formula  space group  functional  remark  theoretical energy gap [eV]  observed
CrFeRu<sub>2</sub>  Amm2  HSE06 hybrid DFT  -  0.00  -
NbON  P1  HSE06 hybrid DFT  -  2.61  NbON (P21/c): band gap = 2.1 eV (film)
RbInI<sub>4</sub>  R3c  HSE06 hybrid DFT  -  3.47  -
YPuBr<sub>5</sub>  P2<sub>1</sub>/m  HSE06 hybrid DFT  -  0.54  -
Sm<sub>3</sub>CoGaS<sub>7</sub>  P6<sub>3</sub>  HSE06 hybrid DFT  4f levels left out  1.97  -
Y<sub>4</sub>PdTe<sub>2</sub>Se  P2/m  HSE06 hybrid DFT  -  0.00  -
BaVS<sub>3</sub>  Pnma  HSE06 hybrid DFT  -  2.03  -
MgGe(SO<sub>4</sub>)<sub>3</sub>  R3c  HSE06 hybrid DFT  -  4.86  -
C14H10N2O  P21  HSE06 hybrid DFT  -  2.96  -
V<sub>3</sub>SiB<sub>4</sub>  Pmmm  r2SCAN meta-GGA  -  0.00  -
C<sub>32</sub>H<sub>26</sub>O<sub>2</sub>  P-1  r²SCAN+rVV10  -  1.68  -
Zn4MnO5  Cm  r²SCAN+U  -  0.89  -